Computed values

Formula & Space group & Functional & Result & measured \\
\hline
YGa3Al2 & P-3m1 & DFT-r2SCAN & B$_0$ 78 GPa & - \\
Ga$_2$O$_9$Y$_4$ & #60 & DFT-r2SCAN & shortest Ga–O distance 1.83 angstrom; shortest Y–O distance 2.23 angstrom & - \\
Cs$_2$F$_{12}$V$_3$Zn & #166 & DFT-HSE06 & theoretical electronic band gap 0.0 eV & - \\
AgCuGa$_2$Se$_4$ & #82 & DFT-r2SCAN & ⟨q$_{Bader}$⟩(Ag) 0.31 e; ⟨q$_{Bader}$⟩(Cu) 0.44 e; ⟨q$_{Bader}$⟩(Ga) 1.07 e; ⟨q$_{Bader}$⟩(Se) -0.72 e & - \\
skutterudite Ir$_2$Sn$_3$Te$_3$ & - & r2SCAN+rVV10 & electron eff. mass (ab plane) 0.37 m0; electron effective mass along c 0.30 m0 & - \\
SSe$_3$Sr$_4$ & #166 & r2SCAN+rVV10 & per-atom electron population of the occupied Se(4p) states 5.5; occupied Se 4p band center relative to the valence band maximum -1.14 eV; per-atom electron population of the occupied S(3p) states 5.5; occupied S 3p band center relative to the valence band maximum -1.44 eV & - \\
C$_{10}$H$_8$Br$_2$HgN$_2$S$_2$ & #15 & r2SCAN+rVV10 & E(VB) − E(VB−1) 0.00 eV & - \\
BaO$_6$Se$_2$Zn & #14 & DFT-r2SCAN & ⟨q$_{Bader}$⟩(Ba) 1.70 e; ⟨q$_{Bader}$⟩(Zn) 1.36 e; ⟨q$_{Bader}$⟩(Se) 2.03 e; ⟨q$_{Bader}$⟩(O) -1.19 e & - \\
YNbPt2Sn2 & Pmn21 & DFT-r2SCAN & C44 63.7 GPa; C55 67.7 GPa; C66 54.8 GPa & - \\
RhZn$_7$ & #225 & DFT-r2SCAN & interband imaginary permittivity ε″ at 3 eV 19; interband imaginary permittivity ε″ at 5 eV 6.8 & - \\
MgRh$_6$Ru & #123 & DFT-r2SCAN & 4d-projected local density of states at the Fermi level per eV per ruthenium atom 1.12; 4d-projected local density of states at the Fermi level per eV per rhodium atom 0.85 & - \\
AgCoO$_3$ & #2 & r2SCAN+U & ⟨q$_{Bader}$⟩(Ag) 1.14 e; ⟨q$_{Bader}$⟩(Co) 1.56 e; ⟨q$_{Bader}$⟩(O) -0.90 e & - \\
Fe$_5$Ge$_2$ & #12 & DFT-r2SCAN & per-atom electron population of the occupied Fe(3d) states 6.8; centroid of the occupied Fe 3d PDOS (E$_F$ = 0) -2.94 eV; per-atom electron population of the occupied Ge(4s) states 1.5; centroid of the occupied Ge 4s PDOS (E$_F$ = 0) -9.83 eV; per-atom electron population of the occupied Ge(4p) states 3.2; centroid of the occupied Ge 4p PDOS (E$_F$ = 0) -4.62 eV & - \\
AgBaSrZn & #38 & DFT-r2SCAN & worst-axis resistivity scaling figure of merit ρ$_0$ × λ 39.0 ×10⁻¹⁶ Ω m² & - \\
Ba$_2$O$_2$Sb$_3$Sr$_5$ & #139 & r2SCAN+rVV10 & 5d-projected local density of states at the Fermi level per eV per barium atom 1.49; 4d-projected local density of states at the Fermi level per eV per strontium atom 0.25; 5s-projected local density of states at the Fermi level per eV per antimony atom 0.008; 5p-projected local density of states at the Fermi level per eV per antimony atom 0.051; 2p-projected local density of states at the Fermi level per eV per oxygen atom 0.014 & - \\
AlIr$_3$Zr$_2$ & #194 & DFT-r2SCAN & B$_0$ 220 GPa & - \\
Ti2Nb4Si3C3 & C2/c & DFT-r2SCAN & ⟨q$_{Bader}$⟩(Ti) 1.50 e; ⟨q$_{Bader}$⟩(Nb) 1.36 e; ⟨q$_{Bader}$⟩(Si) -0.95 e; ⟨q$_{Bader}$⟩(C) -1.87 e & - \\
Ca2YIn9 & P4/mmm & DFT-r2SCAN & per-atom electron population of the occupied Y(4d) states 2.3; centroid of the occupied Y 4d PDOS (E$_F$ = 0) -2.18 eV; per-atom electron population of the occupied In(5s) states 1.2; centroid of the occupied In 5s PDOS (E$_F$ = 0) -5.24 eV; per-atom electron population of the occupied In(5p) states 2.1; centroid of the occupied In 5p PDOS (E$_F$ = 0) -2.86 eV & - \\
beta-arsenic tritelluride & #166 & r2SCAN+rVV10 & B$_0$ 34 GPa & bulk modulus = 37 GPa (295 K, synchrotron powder XRD in a diamond anvil cell) \\
Cl$_6$CrCsCu & #5 & DFT-HSE06 & theoretical electronic band gap 2.9 eV & - \\
MgZnO2 & R-3m & DFT-HSE06 & theoretical electronic band gap 4.5 eV & Mg0.5Zn0.5O (alloy): band gap = 4.5 eV (film) \\
AuNb$_{14}$Ta & #123 & DFT-r2SCAN & average imaginary part of the interband relative permittivity (800–2500 nm) 48 & - \\
BCaPt$_2$ & #180 & DFT-r2SCAN & formation energy from the elements -0.9 eV per atom & - \\
Li$_4$O$_5$Te & #2 & DFT-HSE06 & theoretical lowest direct bandgap 5.08 eV; theoretical energy gap including spin-orbit interaction 4.90 eV; theoretical direct gap E$_g$,dir with spin-orbit coupling included 5.08 eV & - \\
La$_2$Pd$_3$RhSi$_4$ & #115 & DFT-r2SCAN & 5d-projected local density of states at the Fermi level per eV per lanthanum atom 0.69; 4f-projected local density of states at the Fermi level per eV per lanthanum atom 0.068; 4d-projected local density of states at the Fermi level per eV per rhodium atom 0.90; 4d-projected local density of states at the Fermi level per eV per palladium atom 0.25; 3p-projected local density of states at the Fermi level per eV per silicon atom 0.39 & - \\
Br$_4$FeKRb & #2 & r2SCAN+U+rVV10 & energy separation to the next valence band of the same spin 0.00 eV & - \\
Cs$_2$F$_{12}$RbV$_3$ & #2 & r2SCAN+U & magnitude of the Rb quadrupole coupling constant 16.2 MHz; max. NQR freq. (Rb) 8.12 MHz & - \\
AlCa$_2$Ir$_2$Zn & #72 & DFT-r2SCAN & bare conduction-electron plasma energy E$_p$ 3.50 eV; smallest principal value of unscreened ħω_p 2.22 eV; lowest plasmon excitation energy 12.17 eV; quasi-static Q$_{LSPR}$ (−ε$_1$/ε$_2$) at 633 nm 0.22; solar absorptance at zero transmittance 40 %; visible transmittance T$_{vis}$ at a film thickness of 10 nm 25 % & - \\
As$_2$ScY$_2$ & #127 & DFT-r2SCAN & average Bader volume of Y 16.7 Å³; average Bader volume of Sc 19.4 Å³; average Bader volume of As 30.5 Å³ & - \\
AlAuHf$_2$ & #123 & DFT-r2SCAN & Fermi-level density of states 0.76 per eV per atom & - \\
Ru$_5$Ta$_2$V & #55 & DFT-r2SCAN & magnitude of the V quadrupole coupling constant 4.31 MHz; max. NQR freq. (V) 0.890 MHz & - \\
Sr2Au4AlGe3 & P-4m2 & DFT-r2SCAN & optical dielectric constant (real part, 633 nm) -3.5; absorptive part ε$_2$ of the complex permittivity for 633 nm light 13 & - \\